Simulation summary

[r²SCAN+U] tetragonal manganese tungsten chloride (MnWCl7) (P4_2/mmc, no. 131): ρ_calc = 3.04 g/cm3, signed distance to the hull of all other phases (positive above) = 29 meV/atom
[r²SCAN+U] triclinic lithium chromium fluoride (LiCr2F6) (P1, no. 1): calculated Eg (direct) = 0.98 eV
[r2SCAN meta-GGA] B2 IrY (Pm-3m, no. 221), non-spin-polarized: heat of formation = -0.9 eV per atom; vs experimental value: IrY (Pm-3m): formation enthalpy = -132 kJ/mol (powder, direct synthesis calorimetry at 1473 K)
[r2SCAN meta-GGA] monoclinic cesium copper fluoride (CsCu2F5) (C2/c, no. 15): maximum magnetic moment on an individual atom = 0.74 μ_B, saturation magnetization = 0.00 T, energy by which FM order is favored over the best competing order = -49 meV per magnetic atom
[a learned potential, on a structure that the potential relaxed and DFT didn't] Y5Pb4 (Cmmm): mean atomic volume of the structure optimised with a machine-learned potential and not with DFT = 30.16 Å³ per atom, formation energy from a machine-learning potential on its own relaxed structure without DFT relaxation = -0.551 eV per atom, machine-learned force field energy above the hull of competing phases (MLFF-optimised geometry, not optimised by DFT) = 187 meV/atom; vs experimental value: Y5Pb4 (Pnma): formation enthalpy = -542.3 kJ/mol (direct isoperibol calorimetry)
[HSE06 hybrid DFT] orthorhombic intermetallic Rb2AuBi (Cmcm, no. 63): calculated Eg = 1.5 eV
[DFT (PBE)] orthorhombic tungsten ruthenium tin boride (W2Ru5SnB2) (Cmmm, no. 65): calculated Eg = 0.0 eV
[r2SCAN meta-GGA] PdSeO4 (C2/c): shear modulus of elasticity = 12 GPa, elastic modulus (E) = 30 GPa
[r2SCAN meta-GGA] monoclinic AsOsSe (P2_1/c, no. 14): cell volume per atom = 18 Å³ per atom
[r2SCAN meta-GGA] cubic intermetallic LiNi7 (Fm-3m, no. 225): maximum magnetic moment on an individual atom = 0.76 μ_B, saturation magnetization = 0.62 T, absolute value of the spin polarization at EF = 67 %, energy by which FM order is favored over the best competing order = 55 meV per magnetic atom
[r²SCAN+U] trigonal yttrium iron iridium oxide (YFeIrO6) (P312, no. 149): ρ_calc = 6.51 g/cm3, signed distance to the hull of all other phases (positive above) = 20 meV/atom
[DFT (PBE)] NbBO4 (I41/amd): shear modulus of elasticity = 144 GPa, elastic modulus (E) = 363 GPa